## HfCl4 in P2/c, biaxial ε∥ = +0.75%, (001) plane
PBE0@PBE results
calculated minimum direct band gap: 6.268 eV

## ZrSiC2 in P3m1
RPBE results
calculated minimum direct band gap: 0.851 eV

## Ti2GeO6 in C222, +2.4% strain along the [100] axis, no transverse cell relaxation
HSEsol results
calculated minimum direct band gap: 5.298 eV

## PbSiP2 in R3m, lattice fixed to that of PbSiAs2
GGA-PBE results
calculated minimum direct band gap: 0.293 eV

## As2Te3, sheet
rSCAN results
calculated minimum direct band gap: 1.157 eV

## Ga3PAs2 in P3m1
LDA results
calculated minimum direct band gap: 0.849 eV

## LaLuO3 in P-3m1
AM05 results
calculated minimum direct band gap: 3.193 eV
measured: LaLuO3 (perovskite, Pnma): optical gap = 5.6 eV

## Ca4Al2TaNbO12 in I4/mmm
HSE06@PBE results
calculated minimum direct band gap: 3.309 eV

## rutile ZnF2 in P42/mnm, +0.8% biaxial strain in the (001) plane
PBE0@PBE results
calculated minimum direct band gap: 6.894 eV
measured: unstrained ZnF2 (P42/mnm): band gap = 7.0 eV

## GeSiCSn in Pmn2_1
HSE06 results
calculated minimum direct band gap: 0.821 eV

## zinc-blende AlP in F-43m, +2.25% shear, axes [110] and [001]
PBE0 results
calculated minimum direct band gap: 4.971 eV
measured: unstrained AlP (zincblende, F-43m): smallest direct gap = 3.63 eV (4 K, optical)

## SnSi3O8 in Immm, biaxial ε∥ = +3%, (010) plane
GGA-PBEsol results
calculated minimum direct band gap: 2.808 eV

## AlN
GW (G₀W₀@PBE) results
calculated minimum direct band gap: 5.617 eV
measured: band gap = 6.28 eV

## AgLaO2 in P6_3/mmc
GGA-PBEsol results
calculated minimum direct band gap: 3.000 eV

## ZrSe2 in P-3m1, +1% uniaxial strain along [1-100]
LAK results
calculated minimum direct band gap: 1.252 eV
measured: unstrained ZrSe2 (P-3m1): smallest direct gap = 1.61 eV

## Ge5Si in P3m1
mBJ results
calculated minimum direct band gap: 1.083 eV